intermetallic Ti2NbBi [P4_2/mmc] by r²SCAN -> volume 19 Å³ per atom
Ruddlesden-Popper Sr3Mo2O7 [I4/mmm] by GGA-PBEsol -> volume 13 Å³ per atom
La4ZrN4 [C2/m] by r²SCAN -> volume 19 Å³ per atom
intermetallic K2Au3Pb [Pmma] by r²SCAN -> volume 29 Å³ per atom
Mn3Co [Cmcm] by r²SCAN -> volume 13 Å³ per atom
intermetallic Pt2Ag3 [R-3m] by r²SCAN -> volume 16 Å³ per atom
CdAl2Se4 [Fd-3m] by r²SCAN -> volume 23 Å³ per atom; vs expt.: CdAl2Se4 (I-4): volume 25.20 Å³/atom (diffraction)
K2MgNiF6 (potassium magnesium nickel fluoride) [P4/mmm] by r2SCAN+U -> volume 13 Å³ per atom
La2O2Te [I4/mmm] by HSE -> volume 22 Å³ per atom; vs expt.: volume 22.13 Å³/atom (diffraction)
FeIrO4 [Cmmm] by r2SCANh -> volume 10 Å³ per atom
low-temperature monoclinic BiPO4 by r2SCAN+rVV10 -> volume 12 Å³ per atom; vs expt.: BiPO4 (P21/m): volume 13.44 Å³/atom (diffraction)
MnHAsO4·H2O [P21] by r2SCAN+U+rVV10 -> volume 11 Å³ per atom
Hf7SiO16 [P1] by r²SCAN -> volume 11 Å³ per atom
Sc2WC2 (scandium tungsten carbide) [C2/c] by r²SCAN -> volume 14 Å³ per atom
HfTaB4 (hafnium tantalum boride) [P6/mmm] by r²SCAN -> volume 9 Å³ per atom
intermetallic SrMg2Rh [Cmcm] by r²SCAN -> volume 24 Å³ per atom
Al2IrO6 (aluminum iridium oxide) [P321] by r²SCAN -> volume 9 Å³ per atom
geikielite (MgTiO3) [R-3] by r2SCAN+rVV10 -> volume 10 Å³ per atom; vs expt.: volume 10.26 Å³/atom (diffraction)
NaTl-type LiZn [Fd-3m] by r²SCAN -> volume 14 Å³ per atom; vs expt.: volume 15.14 Å³/atom (diffraction)
TiNbSbO6 [Pna21] by r²SCAN -> volume 13 Å³ per atom
B1 VC, no spin by r²SCAN -> volume 9 Å³ per atom; vs expt.: VC (Fm-3m): volume 9.14 Å³/atom (diffraction)
NiIr3Si2 [P-4m2] by r²SCAN -> volume 14 Å³ per atom
Nd2ZnSi3 (neodymium zinc silicide) [P6/mmm] by r²SCAN -> volume 21 Å³ per atom
intermetallic Mg6Cu2In [Immm] by DFT-LDA -> volume 19 Å³ per atom
intermetallic Ag3Au7 [C2/m] by r²SCAN -> volume 17 Å³ per atom
Ga3SiCN3 [P3m1] by r2SCAN+rVV10 -> volume 11 Å³ per atom
Ca2Pd9Ge3 [C2/c] by r²SCAN -> volume 17 Å³ per atom
intermetallic Hf2Fe3Co [P6_3/mmc] by r²SCAN -> volume 14 Å³ per atom
ZnTi5N6 (zinc titanium nitride) [C2/m] by r2SCAN+rVV10 -> volume 9 Å³ per atom
Hf4ZrN5 (hafnium zirconium nitride) [R-3m] by r²SCAN -> volume 12 Å³ per atom
InTaO4 (indium tantalum oxide) [Cmmm] by r²SCAN -> volume 12 Å³ per atom; vs expt.: InTaO4 (P2/c): volume 11.98 Å³/atom (diffraction)
intermetallic Ti2Pd9Tl [P4/mmm] by r²SCAN -> volume 15 Å³ per atom